crystal, symmetry, system, theory, remark, net magnetic moment [μB/atom], experiment
PtIrCoTi, P4_222, -, r2SCAN, -, 0.47, -
L12 Pt3Fe, Pm-3m, "(001) in-plane biaxial strain of +1.6%, no out-of-plane cell relaxation", PBEsol, not the ground state, 1.08, "unstrained Fe0.25Pt0.75 (alloy, Fm-3m): saturation moment per atom = 0.94 μB (4.2 K, magnetization)"
Co3FeGe, Cmcm, -, PBEsol, -, 1.28, -
WV3S2Se6, P3m1, on the lattice of WMo3S2Se6, rev-vdW-DF2, -, 0.20, -